First-principles data

CsMgAuSe2 (Cmme, orthorhombic) / GGA-PBEsol / B_0 22 GPa
GeSn5C2 (P3m1, trigonal) / HSE / ΔE_f 0.67 eV per atom
CdHgSeTe (R3m, rhombohedral), (0001)-plane biaxial strain: +1% / SevenNet-l3i5+D3(BJ) (machine-learned potential) (remark: without LO-TO splitting) / top zone-centre optical mode 165 cm^-1
CoAuBi3 (P2_1/m, monoclinic), (001)-plane biaxial strain: -1% / PBEsol+DMFT / max. long-lived d moment (PM state) 0.243 Bohr magnetons / largest instantaneous d-shell magnetic moment 1.404 Bohr magnetons / quasiparticle mass enhancement 1.294
TaTiMo4 (P-3m1, trigonal) / PET-OMat-S (machine-learned potential) (remark: without LO-TO splitting) / top zone-centre optical mode 284 cm^-1
Si3Ge2Sn (I-4m2, tetragonal) / GGA-PBEsol / ΔE_f 0.06 eV per atom
YO2 (C2/m, monoclinic) / GGA-PBEsol / atomic volume 12.6 A^3/atom [measured: YO2 (P21/c): volume 17.16 Å³/atom (diffraction)]
K4Pd2S3O3 (Cm, monoclinic) / r2SCAN+rVV10 / atomic volume 18.9 A^3/atom
BaTl2Te4 (Cccm, orthorhombic) / GGA-PBEsol / ΔE_f -0.56 eV per atom
Mg2Sn2P3As (C2), +2.25% biaxial strain in the (001) plane, other dimensions held / HSE (remark: without LO-TO splitting) / top zone-centre optical mode 337 cm^-1
GeTiO4 (Cc), -2% biaxial strain in the (100) plane / HSE / calculated direct gap E_g,dir 6.296 eV / strain energy E_s 0.906 meV/atom / average in-plane stress (tensile positive) -0.293 GPa
LiLuSi2O6 (R-3, rhombohedral) / WC / atomic volume 10.5 A^3/atom
SrRu2O6 (P-31m), +1.6% biaxial strain in the (10-10) plane / optB88-vdW / calculated electronic band gap 0.00 eV [measured: unstrained SrRu2O6 (P-31m): band gap 0.4 eV (single crystal, 10 K, Ru L3 RIXS)]
ScO2 (C2/m), +1.5% uniaxial strain along [100] / PET-OMat-S+D3(BJ) (machine-learned potential) / strain energy E_s 1.695 meV/atom / axial stress under uniaxial loading (tensile positive) 3.457 GPa
α-beryllium oxide, uniaxial [11-20] strain of +2%, laterally clamped / LDA / calculated electronic band gap 7.41 eV [measured: unstrained BeO (P63mc): band gap 10.59 eV (ground-state structure, not zinc-blende)]
TiIrGa5 (P4/mmm, tetragonal) / HSE (remark: without LO-TO splitting) / top zone-centre optical mode 254 cm^-1